ThOTe in P4/nmm by GW (G0W0@HSE06) → calculated band gap Eg 2.1 eV [observed: optical gap 1.45 eV (at an unstated temperature, by optical absorption, on a single crystal)]
Tb3Rh7Si4 in C2/m by DFT-r2SCAN → crystal density 9.61 g/cm^3, ΔE vs. competing phases 43 meV per atom, DOS at EF 0.37 per eV per atom
benitoite-type BaSi4O9 by DFT-r2SCAN → shear modulus of elasticity 82 GPa, E 207 GPa
LiCaMgSiN3 in C2/m by AFQMC on cohesion (with the RPA's size correction) → AFQMC atomization energy per atom 4.664 eV per atom, ratio of the correlation contribution to the total cohesive energy 40 %
RbCuMnSe2 in I-4m2 by DFT-r2SCAN → shear modulus of elasticity 19 GPa, E 47 GPa
Sc2Pt in Pnma, (102) surface by DFT-r2SCAN → E_vac − EF 3.0 eV
InAl3N4 in Cm, (010) surface plane by DFT-r2SCAN → ionisation energy 5.6 eV
Sr2CuO2Se in P4/mmm, (001) surface plane by DFT-r2SCAN → E_vac − EF 5.4 eV
Li2SiSe3 in Cmc2_1 by DFT-r2SCAN → formation energy per atom -1.0 eV per atom
Pt2In3 in P-3m1, (11-20) surface plane by DFT-r2SCAN → surface energy 0.9 J m-2
Fe5Co3 in Im-3m by r2SCAN+DMFT at 600 K with a fixed double counting → magnetic-ion PDOS normalized to the total DOS at the poorer DMFT gap edge (0 when the gap is absent or determined by a wide band) 0.00 %, average long-lived magnetic moment of the Fe atoms from DMFT 2.11 μ_B
RbNaS in P4/nmm by DFT-r2SCAN → crystal density 2.80 g/cm^3, ΔE vs. competing phases -37 meV per atom, atomization energy per atom 2.87 eV per atom
ZnIn2SnO6 in R3 by AMSET (on r2SCAN's bands) → μe in the photovoltaic cell 276.8 cm²/Vs, hole mobility in the cell 3.9 cm²/Vs
As2Se2S in C2/m, (40-1) surface plane by r2SCAN+rVV10 → surface energy 0.3 J m-2
Th3Ni2B2C3 in I4/mmm by the RPA on the volume (on r2SCAN's orbitals) → V_RPA 14.43 A^3/atom
BaMnF4 in Cmc2_1 by r2SCAN+U → shear modulus of elasticity 24 GPa, E 62 GPa
LiFeGeO4 in R3 by DFT-HSE06 (remark: the magnetic order is undecided) → largest atom-resolved magnetic moment 3.85 μ_B, magnetisation μ0M 0.00 T, FM stabilisation energy against the most favourable competing order -5 meV per magnetic atom
(SeOF3)(PF6) in Pnma by DFT-HSE06 → calculated Eg (direct) 4.29 eV
YFeCo in Imma by the RPA on formation and cohesion (on r2SCAN's orbitals) → cohesive energy E_coh from ACFDT-RPA 4.37 eV per atom
CaCu5-type LaNi5, (21-30) surface plane by DFT-r2SCAN → surface energy 1.9 J m-2
C15 Laves phase TaV2, (311) surface plane by DFT-r2SCAN → E_vac − EF 4.0 eV
Bi2MgTiO6 in R3 by DFT-r2SCAN → total magnetic moment per atom 0.0 μ_B/atom
MgCrVO4 in Imma by r2SCAN+U → volume 11 A^3/atom
Fe3Ir2 in C2/m, (31-1) surface by DFT-r2SCAN → surface energy 2.4 J m-2